DFT results

## Cr1 Ir5 Mn5 Pd1 Rh1 [I4mm]
r²SCAN results
ρ: 13.96 g/cm3
decomposition energy (negative if stable): 30 meV atom⁻¹
atomization energy per atom: 5.38 eV atom⁻¹
density of states at the Fermi level: 0.60 per eV per atom

## intermetallic Ni<sub>7</sub>Cu<sub>5</sub> [P6<sub>3</sub>]
r²SCAN results
V/N: 11 Å³/atom

## Ba3MgCdAs2Se2 [R3m]
r2SCAN+rVV10 results
G: 29 GPa
elastic modulus (E): 72 GPa

## thallium metavanadate (TlVO<sub>3</sub>) [Pbcm]
HSE06 results
magnetic moment: 0.0 μB/atom

## lead indium sulfide (PbIn<sub>2</sub>S<sub>4</sub>) [Pnma]
r2SCAN+rVV10 results
V/N: 22 Å³/atom
experiment: volume 22.13 Å³/atom (diffraction)

## B8 Nb2 Pb1 Sn1 Ta6 [Imm2]
r²SCAN results
formation energy from the elements: -0.7 eV atom⁻¹

## yttrium osmium oxide (Y<sub>2</sub>Os<sub>2</sub>O<sub>7</sub>) [Fd-3m]
r²SCAN results
remark: the magnetic order is undecided
max. atomic moment: 0.98 μB
magnetization: 0.00 T

## BaLaAu3Zn [P21/m]
r²SCAN results
γ (most stable face and termination): 0.47 J/m^2

## calcium iodide (CaI<sub>2</sub>) [P-3m1], vacant I site
the study of a defect in DD-RSH-CAM (with r2SCAN+rVV10's lattice and size correction) results
defect acceptor level above the VBM (DD-RSH-CAM): 5.01 eV
deepest defect level from the nearest band edge (DD-RSH-CAM): 1.95 eV
DD-RSH-CAM depth of the anion-vacancy donor level below the CBM: 1.95 eV

## scandium hafnium nitride (Sc<sub>6</sub>Hf<sub>2</sub>N<sub>7</sub>) [P-3m1]
r²SCAN results
bulk modulus K: 205 GPa

## molybdenum mercury phosphide (MoHg<sub>7</sub>P<sub>13</sub>) [P-3]
HSE06 results
calculated E<sub>g</sub>: 0.6 eV

## scandium indium selenide (ScInSe<sub>2</sub>) [R3m]
HSE06 results
calculated E<sub>g</sub>: 0.4 eV

## intermetallic Li<sub>2</sub>PdSn [F-43m]
r2SCAN+rVV10 results
G: 32 GPa
elastic modulus (E): 84 GPa

## Ca2InThTe4 [I4/mmm]
r2SCAN+rVV10 results
magnetic moment: 0.0 μB/atom

## zinc silicon phosphide (ZnSiP<sub>2</sub>) [Pca2<sub>1</sub>], temperature: 300, carriers: electrons, doping: 19
r2SCAN's bands with HSE06's correction to the gap (without spin-orbit coupling) results
calculated electronic band gap of the bands employed: 2.17 eV

## E-phase TiNiSi
r²SCAN results
V/N: 13 Å³/atom
experiment: volume 13.19 Å³/atom (diffraction)

## BeGa2O4 [Cc]
r²SCAN results
magnetic moment: 0.0 μB/atom

## Li4Be3V3O12Cl [P-43n]
r2SCANh results
formation energy from the elements: -2.6 eV atom⁻¹

## Ba3Ga6O11(O2) [C2]
r²SCAN results
V/N: 16 Å³/atom

## C3 N3 Ta5 [C2/m]
r²SCAN results
E<sub>surf</sub> for the lowest-energy termination of the most easily formed face in the C-rich limit: 1.13 J/m^2
work function of the most stable termination of the lowest-energy facet under the most C-rich conditions: 5.27 eV

## strontium lanthanum platinum phosphide (SrLaPt<sub>6</sub>P<sub>2</sub>) [P4mm]
r²SCAN results
bulk modulus K: 150 GPa

## molybdenum antimonide (Mo<sub>26</sub>Sb) [Im-3m]
r²SCAN results
G: 122 GPa
elastic modulus (E): 316 GPa

## niobium rhodium silicide (NbRhSi) [Pnma]
r²SCAN results
V/N: 15 Å³/atom
experiment: volume 14.48 Å³/atom (diffraction)

## pentavanadium octasulfide (V<sub>5</sub>S<sub>8</sub>) [C2/m]
r²SCAN results
formation energy from the elements: -1.2 eV atom⁻¹

## intermetallic Ti<sub>4</sub>CuAu<sub>3</sub>(121) slab [Pmm2]
PBEsol results
γ<sub>surf</sub>: 1.8 J/m^2

## SbAsTe3 [R3c], no spin
r2SCAN+rVV10 results
formation energy from the elements: 0.0 eV atom⁻¹

## Ta2PdB [Cmcm]
PBEsol results
bulk modulus K: 256 GPa

## intermetallic Nb<sub>2</sub>Au [Cmme]
r²SCAN results
V/N: 18 Å³/atom

## hafnium molybdenum nitride (HfMoN) [P4/nmm]
r²SCAN results
G: 157 GPa
elastic modulus (E): 395 GPa

## Ca3 Mg1 N6 Sb2 [C2/m]
the study of doping limits (r2SCAN+rVV10, against HSE06's band edges) results
E<sub>pin</sub>(p-type) − E<sub>VBM</sub>: 1.10 eV
E<sub>C</sub> − E<sub>F</sub> at the n-type doping limit: 0.55 eV
lesser of the p-type doping limit above E<sub>V</sub> and the n-type doping limit below E<sub>C</sub>: 0.55 eV

## beryllium aluminum tantalum oxide (BeAl<sub>7</sub>Ta<sub>16</sub>O<sub>48</sub>) [Cmmm]
r2SCANh results
calculated E<sub>g</sub>: 1.3 eV

## B1 N3 Ni2 Sr2 [P4/mmm]
r²SCAN results
G: 25 GPa
elastic modulus (E): 69 GPa